Calculated properties

r2SCAN+U predicts that AcBi₂NiReO₉ (P2₁) has a formation energy from the elements of -1.93 eV/atom.

r2SCAN predicts that RuBe₂ (Amm2) (without spin polarization) has a formation energy from the elements of -0.11 eV/atom.

PBE predicts that Li4YAl8 (I4/mmm) has a formation energy from the elements of -0.21 eV/atom.

r2SCAN+rVV10 predicts that Rb₅Nb₄VO₁₅ (P4) has a formation energy from the elements of -2.69 eV/atom.

r2SCAN+rVV10 predicts that Cd₄MnSe₅ (I4̄) has a formation energy from the elements of -0.76 eV/atom.

r2SCAN gives Ti2MnCo2Ga (R-3m) a formation energy from the elements of -0.28 eV/atom.

r2SCAN+rVV10 gives Li₂CuO₂ (Immm) a formation energy from the elements of -1.57 eV/atom. In the lab, it shows a formation enthalpy of -780.6 kJ/mol (powder, 298 K, HCl solution calorimetry at room temperature).

r2SCAN gives (H3O)Cs3(SO4)2·H2O (P1) a formation energy from the elements of -1.60 eV/atom.

r2SCAN predicts that AlB2-type NbB2 (P6/mmm) has a formation energy from the elements of -0.75 eV/atom. In the lab, NbB2 (P6/mmm) shows a formation enthalpy of -247 kJ/mol, or -0.854 eV/atom (298 K, oxygen bomb calorimetry).

r2SCAN gives Ni₂Ge (P6₃/mmc) a formation energy from the elements of -0.23 eV/atom. In the lab, Ni2Ge (Pnma) shows a formation enthalpy of -110.1 kJ/mol.

PBE predicts that BaIr₂Ge₂ (I4/mmm) has a formation energy from the elements of -0.61 eV/atom.

HSEsol gives Cs2Zn3TeS3 (C2) a formation energy from the elements of -1.04 eV/atom.

r2SCAN gives SrRuO₃ (Pnma) a formation energy from the elements of -2.05 eV/atom.

r2SCAN+rVV10 predicts that BaPd₂Bi₂ (P4/nmm) has a formation energy from the elements of -0.70 eV/atom.

r2SCAN predicts that LaCuO3 (Imma) has a formation energy from the elements of -2.27 eV/atom.

r2SCAN+U predicts that Mg₄Ni₂TiO₈ (I4/mmm) has a formation energy from the elements of -2.60 eV/atom.

r2SCAN+rVV10 gives TlP₆Cl (Cm) a formation energy from the elements of -0.25 eV/atom.

r2SCAN gives Al₂Ti₂O₇ (C2/m) a formation energy from the elements of -3.25 eV/atom.

r2SCAN predicts that Ti₂NiC₂ (I4/mmm) has a formation energy from the elements of -0.71 eV/atom.

r2SCAN gives YCo4Cu (Cmmm) a formation energy from the elements of -0.05 eV/atom.

r2SCAN gives CsLaCd3Te5 (R3m) a formation energy from the elements of -1.03 eV/atom.

r2SCAN gives Co4N (Pm-3m) a formation energy from the elements of 0.09 eV/atom.

PBE predicts that CeIr3B (Pm-3m) has a formation energy from the elements of -0.55 eV/atom.

r2SCAN+rVV10 predicts that Nb₄N₅ (I4/m) has a formation energy from the elements of -1.30 eV/atom.